CdGeSb2Se5 (P3m1), (0001) plane strained biaxially by +1% by LDA (remark: doubtful: the gap is so narrow that the bands may be crossed or inverted) → theoretical E_gap 0.12 eV
ordered In0.5Ga0.5Se0.5Te0.5 (Ima2) by LDA → theoretical E_gap 0.37 eV
ordered W0.8Mo0.2 (R-3m) by SCAN → theoretical E_gap 0.00 eV
Sn2SbIn (Fm-3m) by PBEsol → theoretical E_gap 0.00 eV
InTe, sheet by HSE06@PBE → theoretical E_gap 1.96 eV
Li6F5Br (P2/m), at a pressure of 6 GPa by rev-vdW-DF2 → theoretical E_gap 3.67 eV
NbSnPtS6 (Cm), (010) plane strained biaxially by -2.4% by PBE+D3(BJ) → theoretical E_gap 0.00 eV
As4P3I3, sheet, in-plane strain: +4%, biaxial by HSE06@PBE → theoretical E_gap 0.41 eV
CdZnHg2Te4 (P-42m), +3% uniaxial strain along [001], other dimensions held by PBE → theoretical E_gap 0.00 eV
ZrN (Fm-3m), on the lattice of TiN by PBEsol+SOC → theoretical E_gap 0.00 eV; vs experiment: unstrained ZrN (NaCl type, Fm-3m): band gap 0 eV (a metal, no gap)
SnSSe (P21/m) by optB88-vdW → theoretical E_gap 0.61 eV; vs experiment: SnSSe (alloy, P-3m1): band gap 1.59 eV (nanostructure, diffuse reflectance)
Cu4SiCS6 (C2) by optB88-vdW → theoretical E_gap 0.74 eV
NaFeN (P63mc) by PBE → theoretical E_gap 0.30 eV
Ge2TiSnO6 (I4mm), at a pressure of 6 GPa by GLLB-SC → theoretical E_gap 3.03 eV
Sc2Ge2S5 (P-3m1) by rev-vdW-DF2 → theoretical E_gap 0.94 eV
Mg2PdZn (P4/mmm), uniaxial strain ∥ [001]: +1%, transverse dimensions constant by PBEsol → theoretical E_gap 0.00 eV
ReSSe (P-1), +2% biaxial strain in (001), no Poisson relaxation by HSE06@PBE → theoretical E_gap 1.53 eV; vs experiment: unstrained ReSSe (alloy, P-1): optical gap 1.39 eV (exciton peak in optical absorption)
Sc2ZrAs2Se2 (Pmmm) by LDA (VWN) → theoretical E_gap 0.00 eV
ordered Hf0.5Zr0.5SnS4, sheet, lattice fixed to that of HfZrSn2Se8 by PBEsol → theoretical E_gap 0.39 eV
Fe2PtNi9 (P4/mmm), (001) plane strained biaxially by +2% by PBEsol → theoretical E_gap 0.00 eV
SbI3Cl8 (P-1), +1% uniaxial strain along [100] by HSE06@PBE → theoretical E_gap 1.83 eV
GeZrSnS6 (P3m1), lattice fixed to that of HfZrSnS6 by rev-vdW-DF2 → theoretical E_gap 0.00 eV
MnP-type CrP, (001) plane strained biaxially by -0.75% by LDA → theoretical E_gap 0.00 eV
VReSe4 (P-6m2) by r2SCAN+rVV10 → theoretical E_gap 0.00 eV